DFT results

In experiments on MnGe (B20, P213), the ordered moment is 1.81 μB (for Mn, neutron powder diffraction). GGA-PBEsol predicts that manganese monogermanide (space group P6/mmm) has an elastic constant C13 of 72.05 GPa, an elastic constant C33 of 294.0 GPa, an elastic constant C44 of 87.78 GPa, a largest spin moment on one atom of 1.908 μB, a Poisson's ratio (Hill average) of 0.233 and a longitudinal speed of sound in a polycrystal of 5.985 km/s. MACE-MPA-0 (machine-learned potential) gives FePt6Zn (space group P4/mmm) (remark: without LO-TO splitting) a top optical phonon of 192 cm⁻¹. r²SCAN gives Pd4Ag2MgZn (space group P4/mmm) a density of 9.905 g/cm³, a mean distance to the nearest neighbour of 2.680 Å, a lattice constant a of 4.204 Å, a lattice constant c of 6.934 Å and a mean distance from the Mg site to its 12 nearest neighbours of 2.746 Å. MACE-MPA-0 (machine-learned potential) gives Mn3Fe3Ga2 (space group Pmmm) a shear modulus (Hill average) of 50.00 GPa, a Young's modulus (Hill average) of 132.9 GPa, a Poisson's ratio (Hill average) of 0.329, a longitudinal speed of sound in a polycrystal of 5.024 km/s, a transverse speed of sound in a polycrystal of 2.538 km/s and an elastic Debye temperature of 363.9 K. r²SCAN predicts that MnCr3Te4 (space group P-42m) has an energy of formation of -0.21 eV per atom. PET-OMAD-S (machine-learned potential) predicts that La3Rh4Ge4 (space group Immm) (+1.5% biaxial strain in the (001) plane) has an energy relative to the unstrained cell of 3.229 meV/atom and a mean in-plane stress, positive in tension of 1.712 GPa. r2SCAN+SOC gives RuCo2Al3 (space group P4/mmm) a density of states within about 0.2 eV of the Fermi level of 0.335 states/eV per atom. HSE gives CaCrRh2 (space group P4/mmm) (3 GPa) a computed band gap of 0.00 eV.